First-principles data

According to PBEsol, M'-type gadolinium tantalate (sheared by +1.5% between the [010] and [100] axes) has a net spin moment of 1.17 Bohr magnetons per atom. As measured, unstrained GdTaO4 (C2/c) has a saturation moment per atom of 1.147 μB (powder, saturating magnetisation at 2 K and 9 T).